Formula, Symmetry, System, Method, Theoretical minimum direct band gap [eV], experiment
antifluorite Li2Se, Fm-3m, -, PBE, 3.438, -
MgZnNF, P-6m2, "(11-20) surface, 7.0 Å film", HSEsol, 2.672, -
K4HfCS6 (010) surface, Imm2, 11.3 Å thick, HSE06@PBE, 2.893, -
Hg2MgS2Se, I-4m2, "(100) surface, 8.4 Å film", PBEsol, 1.073, -
Cd5HgS6 (010) surface, Cm, 12.6 Å thick, PBE, 1.208, -
rutile TiO2, P42/mnm, -, HSE06, 3.392, smallest direct gap 3.2 eV (rutile)
CsI, -, "film with its surfaces parallel to the (110) planes, thickness t ≈ 10 Å", HSE06, 4.115, -
monoclinic InGaO3, C2/m, "(100) surface, 12.7 Å film", HSE06@PBE, 3.405, "bulk InGaO3 (β-Ga2O3 type, C2/m): band gap 3.3 eV (approximate)"
Cd2MgS3 (11-20) surface, P3m1, 8.2 Å thick, TPSS, 2.367, -
2H-WSSe, P63mc, -, PBE, 1.645, "WSSe (alloy, P63/mmc): optical gap 1.77 eV (1 layer, micro-photoluminescence peak)"
SiO2, -, "film with its surfaces parallel to the (001) planes, approximately 9 Å thick, with Te on the outermost O sites", SCAN, 1.938, -
SnSSe, P-3m1, "atomically thin sheet, 2 monolayers", PBE+D3(BJ), 1.183, -
Sc2Se2Te, R-3m, "sheet, 1 layer", HSE06, 2.347, -
geikielite (MgTiO3), R-3, "(0001) surface, 13.9 Å thick", r2SCAN, 4.029, "bulk MgTiO3 (geikielite, R-3): band gap 3.7 eV"
Hg2Zn3S5 (11-20) surface, R3m, 7.8 Å thick, rVV10, 1.436, -
wurtzite CdTe, P63mc, "(11-20) surface, 11.6 Å film", PBE+D3(BJ), 1.398, "CdTe (P63mc): band gap 1.47 eV (film, UV-Vis absorption)"
Sn4SSe2Te, Pm, "atomically thin sheet, 1-layer", HSE06@PBE, 1.022, -
InGaAlAs3, -, "film with its surfaces parallel to the (100) planes, ~8 Å thick ({100} of the parent tetragonal lattice), outermost As replaced by Sb", HSE06@PBE, 1.104, -
InGa5P3As3, P31m, "(10-10) surface, 12.0 Å film", HSE06@PBE, 1.930, -
BN, Fmm2, "atomically thin sheet, 3 monolayers", LDA, 4.026, "BN (hexagonal (h-BN), P63/mmc): smallest direct gap 6.4 eV (film, 300 K, photocurrent spectroscopy)"
Ge2SbAlSe5, P3m1, -, r2SCAN, 0.670, -
WZ InP (10-10) surface, -, 14.6 Å thick, HSE06@PBE, 1.443, "InP (P63mc): band gap 1.42 eV (nanostructure, 300 K, photoluminescence)"
ZrTiO4, I-4m2, -, HSE03, 3.809, "ZrTiO4 (alloy, Pbcn): band gap 3.65 eV (diffuse reflectance at room temperature)"
beta-Ga2O3 (100) surface, C2/m, 5.9 Å thick, HSE06@PBE, 4.160, "bulk Ga2O3 (β, C2/m): smallest direct gap 4.9 eV (ARPES)"